First-principles data

With HSE06, we obtain for As3 Sb1 Te6 (#6) a theoretical min. direct gap of 0.50 eV. With HSE06, we obtain for Cl4 Cs2 Hg1 (#139) a theoretical min. direct gap of 4.07 eV, a theoretical density of 4.01 g/cm³ and an energy relative to the most stable decomposition products of 17 meV per atom. Calculations on Au3 Ba1 Cs1 (#221) with HSE06 yield a theoretical min. direct gap of 2.19 eV. Calculations on cryolite-type Na$_3$VF$_6$ with r2SCAN+U yield a theoretical min. direct gap of 1.87 eV. With HSE06, we obtain for As3 Be3 Li1 Na2 (#5) a theoretical min. direct gap of 1.61 eV. Calculations on Sn1 Sr1 Te4 Tl2 (#121) with HSE06 yield a theoretical min. direct gap of 1.23 eV and a theoretical density of 6.58 g/cm³. With PBE, we obtain for Co2Mn2W3O13 (Cmm2) a theoretical min. direct gap of 0.71 eV. With PBE, we obtain for Gd1 Lu3 O6 (#146) a theoretical min. direct gap of 3.57 eV. Calculations on CsKSe (Pnma) with HSE06 yield a theoretical min. direct gap of 2.99 eV, a theoretical density of 3.54 g/cm³ and an energy relative to the most stable decomposition products of -9 meV per atom. With r²SCAN, we obtain for Ni3TeO6 (Pc) a theoretical min. direct gap of 1.38 eV. Measurements on Ni3TeO6 (R3) find a band gap of 2.6 eV (single crystal, optical transmittance). With HSE06, we obtain for Br2 In2 Sn1 Te1 (#65) a theoretical min. direct gap of 0.85 eV. Calculations on F7 Mo2 Na1 (#225) with HSE06 yield a theoretical min. direct gap of 3.33 eV and a theoretical density of 4.27 g/cm³.